## TiNb₃CN₃ in R3m
HSE06 results
mean density of states in a window of roughly ±0.2 eV centred on EF: 0.271 states/eV per atom

## CoAl₃(0001) surface in P6₃/mmc, thickness t = 11.2 Å
BEEF-vdW results
mean density of states in a window of roughly ±0.2 eV centred on EF: 0.614 states/eV per atom

## LiBa2GaS4 in P21/m, As substituting for S (site 1 of 3), 1 in 16
r²SCAN results
remark: doubtful
theoretical maximum gap around the Fermi energy: 1.245 eV
observed: undoped LiBa2GaS4 (P21/m): band gap 3.54 eV (diffuse reflectance)

## 1T-vanadium(IV) sulfide
r²SCAN results
mean density of states in a window of roughly ±0.4 eV centred on EF: 0.547 states/eV per atom
electron spin polarization in an energy window around EF: 69.11 %
largest atomic spin magnetic moment: 1.090 Bohr magnetons

## Ti₂MoAl₃, (100) slab, ≈8-Å-thick layer with the outermost Al substituted by Ge, indices in the ordered crystal's lattice basis
PBEsol results
work function: 3.73 eV

## Al₃PSb₂ in P3m1, neutral Al-site vacancy (V_Al) (site 3 of 6), simulation box of 36 atoms
r2SCAN+rVV10 results
remark: doubtful
cell spin magnetic moment: 0.995 Bohr magnetons

## CsICl6 in R-3m
DD-RSH-CAM results
theoretical maximum gap around the Fermi energy: 3.893 eV
theoretical electronic gap between occupied and empty levels: 3.893 eV

## BeGeSb₂(110) surface in I4̄2d, thickness t = 8.2 Å
HISS results
CBM depth below vacuum: 4.57 eV

## KIrF6 in R-3m, (11-20) surface, 7.6 Å film
r2SCAN+rVV10 results
IP: 7.31 eV

## Hf₃Ge₂ in P4/mbm, Ni substitutional on Hf (Ni_Hf) (4-fold site), substitution level 1/18
AM05 results
remark: doubtful: it includes the strain energy of another functional's geometry
substitution energy: 1.54 eV

## Mo4Co4GeSi3 in C2, As substituting for Si (site 1 of 2), 1 in 9
MACE-MPA-0 (machine-learned potential) results
substitution energy: 1.73 eV

## Hf2PdCu in P4/mmm, (110) surface, 6.9 Å film
HSE06 results
theoretical band-gap energy: 0.00 eV

## BaGdO2 in R-3m, (11-20) surface, 7.1 Å film
PBEsol results
surface energy: 1.07 J/m^2

## MgIrAgIn in F-43m
MS0 results
mean density of states in a window of roughly ±0.4 eV centred on EF: 0.383 states/eV per atom

## PdNi₅Te₆Se₂ in R3m
r²SCAN results
mean density of states in a window of roughly ±0.4 eV centred on EF: 0.585 states/eV per atom
alloy formation enthalpy from the F4̄3m parent compounds PdNi₅Se₈ and PdNi₅Te₈: 14.77 meV per atom

## BaIrIn₂ in R3m, Zn substitutional on In (Zn_In) (site 2 of 2), substitution level 1/16
r2SCAN+D3(BJ)-ATM results
substitution energy: 0.42 eV